PET-OMat-S (machine-learned potential) run on Hg2PbS4Zn [R3m] finished: volume = 27 Å³ per atom
MS1 run on InAl4Sb3As2 [I-4m2] finished: volume = 28 Å³ per atom
r2SCAN+D4 run on Hg4SSe2Te [P-4m2] finished: volume = 30 Å³ per atom
HSE06 run on KO4Se [P-1] finished: volume = 18 Å³ per atom
PBEsol run on In2BiS [R-3m] finished: volume = 26 Å³ per atom
r2SCAN+SOC run on Ge2HfTa2Zr [I4mm] finished: volume = 18 Å³ per atom
LDA run on C4Si3Ti [Pmm2] finished: volume = 11 Å³ per atom
EAM (force field) run on CoNi3Pd2 [P2/m] finished: volume = 12 Å³ per atom
r2SCAN run on 4H-zinc sulphide, +1% uniaxial deformation along [0001] finished: volume = 20 Å³ per atom; vs experimental value: unstrained ZnS (4-layer polytype, P63mc): volume 19.81 Å³/atom (diffraction)
LDA run on Al2AsBP2 [P3m1], under biaxial strain of +0.5% in the (0001) plane finished: volume = 18 Å³ per atom
PBEsol run on BaGeIn [P3m1] finished: volume = 31 Å³ per atom
PBEsol run on Ag2HgSiTe4 [I-42m] finished: volume = 31 Å³ per atom
r2SCAN+rVV10 run on SnReS4 [Cm] finished: volume = 20 Å³ per atom
PET-MAD-S 1.6 (machine-learned potential) run on Ta6MoW3 [Amm2] finished: volume = 17 Å³ per atom
r2SCAN+rVV10 run on La3STe2 [C2/m] finished: volume = 31 Å³ per atom
PET-OMat-S+D3(BJ) (machine-learned potential) run on Cd2Se3Zn [I-4m2], under 3 GPa pressure finished: volume = 25 Å³ per atom
r2SCAN run on SrS2 [I4/mcm], at 1.5 GPa finished: volume = 23 Å³ per atom
PBEsol run on L12-ordered Au3Cu, -4.5% uniaxial deformation along [111] finished: volume = 16 Å³ per atom; vs experimental value: unstrained Au3Cu (Pm-3m): volume 17.07 Å³/atom (diffraction)
r2SCAN+SOC run on ordered PbSe0.2Te0.8 [R-3m] finished: volume = 34 Å³ per atom
HSE06 run on CuMn4Zr [F-43m] finished: volume = 13 Å³ per atom
PBEsol run on AlCuMg6 [Amm2] finished: volume = 19 Å³ per atom
BEEF-vdW run on hafnium monosulfide [I41md], under biaxial strain of -3% in the (001) plane finished: volume = 17 Å³ per atom
HSE06 run on Pt2Rh2Ti3V [Fmmm] (remark: not the ground state; doubtful) finished: volume = 15 Å³ per atom
PET-MAD-S 1.6 (machine-learned potential) run on AsFrNa2S4 [I-42m], under biaxial strain of +0.75% in the (100) plane finished: volume = 30 Å³ per atom
PET-OMat-S (machine-learned potential) run on Al3Ni5 [Cmmm], under biaxial strain of -1% in the (100) plane finished: volume = 12 Å³ per atom
r2SCAN run on MgTe [F-43m] finished: volume = 34 Å³ per atom; vs experimental value: MgTe (P63mc): volume 32.42 Å³/atom (diffraction)
rVV10 run on NbS8W3 [R-3m] finished: volume = 19 Å³ per atom
PBEsol run on LuNbSi [P4/nmm] finished: volume = 19 Å³ per atom
r2SCAN run on AsNbP2Ta2 [Amm2], -1% uniaxial deformation along [001] finished: volume = 16 Å³ per atom
WC run on Nb3Se [Pm-3n] finished: volume = 17 Å³ per atom
r2SCAN run on MgZn3S3Se [Amm2] finished: volume = 21 Å³ per atom
HSEsol run on Cu4In2TiZr [P4/mmm] finished: volume = 15 Å³ per atom